Calculated properties

Q: What does DFT (PBEsol) give for the zirconium copper phosphide Zr<sub>6</sub>CuP<sub>2</sub> (space group P-62m)?
A: The lattice parameter along the a axis is 7.239 Å, the unit cell dimension c is 3.629 Å, the calculated density is 6.785 g cm⁻³ and the average distance from each atom to its closest neighbor is 2.706 Å.

Q: What does r2SCAN meta-GGA give for Ti2Ga (space group Cmcm)?
A: The lattice parameter along the a axis is 3.034 Å, the unit-cell parameter b is 13.97 Å, the unit cell dimension c is 4.561 Å, the calculated density is 5.684 g cm⁻³ and the average distance from each atom to its closest neighbor is 2.727 Å.

In experiments on MgH2 (P42/mnm), a = 4.501, c = 3.01 Å (α, rutile) and the density is 1.419 g/cm³ (rutile, X-ray).
Q: What does r2SCAN meta-GGA give for α-MgH2 (space group P42/mnm)?
A: The lattice parameter along the a axis is 4.472 Å, the unit cell dimension c is 2.989 Å, the calculated density is 1.462 g cm⁻³ and the average distance from each atom to its closest neighbor is 1.927 Å.

Q: What does r2SCAN meta-GGA give for Nb<sub>5</sub>MoSn<sub>2</sub> intermetallic (space group P-4m2)?
A: The lattice parameter along the a axis is 5.256 Å, the unit cell dimension c is 5.279 Å, the calculated density is 9.086 g cm⁻³, the average distance from each atom to its closest neighbor is 2.698 Å, the minimum first-shell distance around Nb is 2.609 Å and the longest Nb bond length in the first coordination shell is 3.251 Å.

Experiment gives unstrained TiCr2 (Fd-3m) a = 6.943 Å.
Task: estimate the r2SCAN meta-GGA result for TiCr<sub>2</sub> intermetallic (space group Fd-3m) (uniaxial [111] strain of -2.4%).
Answer: lattice parameter along the a axis 6.792 Å, calculated density 6.444 g cm⁻³, average distance from each atom to its closest neighbor 2.509 Å, minimum first-shell distance around Cr 2.375 Å, longest Cr bond length in the first coordination shell 2.427 Å and mean transverse normal strain 0.830 %

Q: What does r2SCAN meta-GGA give for AgCuPd<sub>2</sub>La<sub>2</sub>Ca<sub>2</sub> (space group Cm) (P = 1.5 GPa)?
A: The lattice parameter along the a axis is 7.993 Å, the unit-cell parameter b is 8.863 Å, the unit cell dimension c is 5.913 Å, the calculated density is 6.253 g cm⁻³, the average distance from each atom to its closest neighbor is 2.893 Å and the minimum first-shell distance around Ca is 3.036 Å.

Task: estimate the r2SCAN meta-GGA result for α-MnMoO4-type VCrO<sub>4</sub> (P = 4.5 GPa).
Answer: lattice parameter along the a axis 9.712 Å, unit-cell parameter b 8.756 Å, unit cell dimension c 6.789 Å, calculated density 4.033 g cm⁻³, average distance from each atom to its closest neighbor 1.739 Å and minimum first-shell distance around Cr 1.886 Å

Task: estimate the r2SCAN meta-GGA result for Ir<sub>2</sub>Al<sub>3</sub> intermetallic (space group P6<sub>3</sub>/mmc) (P = 6 GPa).
Answer: lattice parameter along the a axis 3.779 Å, calculated density 9.758 g cm⁻³, average distance from each atom to its closest neighbor 2.467 Å and Ir-site bond length averaged over the 8 nearest neighbours 2.544 Å

In the lab, unstrained SmAg2Ge2 (I4/mmm) shows a = 4.231, c = 11.055 Å (single crystal, 295 K, single-crystal X-ray diffraction).
Task: estimate the DFT (PBEsol) result for SmAg2Ge2 (space group I4/mmm) (-1% biaxial strain in the (001) plane).
Answer: lattice parameter along the a axis 4.241 Å, unit cell dimension c 10.91 Å, calculated density 8.656 g cm⁻³, average distance from each atom to its closest neighbor 2.656 Å, minimum first-shell distance around Ag 2.609 Å and longest Ag bond length in the first coordination shell 2.609 Å

Task: estimate the r2SCAN meta-GGA result for Co2InAg3Cu4 (space group Amm2).
Answer: lattice parameter along the a axis 4.003 Å, unit-cell parameter b 4.000 Å, unit cell dimension c 17.72 Å, calculated density 9.486 g cm⁻³ and average distance from each atom to its closest neighbor 2.576 Å

Task: estimate the r2SCAN meta-GGA result for Ga<sub>2</sub>Al<sub>2</sub>N<sub>2</sub>PAs (space group Cm).
Answer: lattice parameter along the a axis 9.958 Å, unit-cell parameter b 7.087 Å, unit cell dimension c 7.064 Å, calculated density 4.361 g cm⁻³, average distance from each atom to its closest neighbor 2.075 Å and ∠(a, c) of the conventional cell 90.05 degrees

In the lab, LuSeO3F (P-1) shows a = 6.45, b = 6.846, c = 4.281 Å (295 K, powder X-ray diffraction, on the paper's own axes).
Q: What does r2SCAN meta-GGA give for LuSeO3F (space group P-1) (-0.5% biaxial strain in the (001) plane)?
A: The lattice parameter along the a axis is 4.269 Å, the unit-cell parameter b is 6.416 Å, the unit cell dimension c is 6.829 Å, the calculated density is 5.780 g cm⁻³, the average distance from each atom to its closest neighbor is 1.850 Å and the minimum first-shell distance around O is 1.676 Å.